Simulation summary

Mg<sub>3</sub>Y<sub>2</sub>Hf in P4/mmm, #123 by WC => D(E) averaged from about 0.2 eV below to about 0.2 eV above E<sub>F</sub> 1.097 states/eV per atom
hcp Ni in P63/mmc by PBEsol => D(E) averaged from about 0.2 eV below to about 0.2 eV above E<sub>F</sub> 1.968 states/eV per atom, average Fermi velocity 2.028 10⁵ m/s, spin polarization near E<sub>F</sub> -83.32 %, largest single-site spin moment (m<sub>max</sub>) 0.700 Bohr magnetons [expt.: Ni (Fm-3m): ordered moment = 0.6 μB (for Ni, reduced to saturation at 0 K)]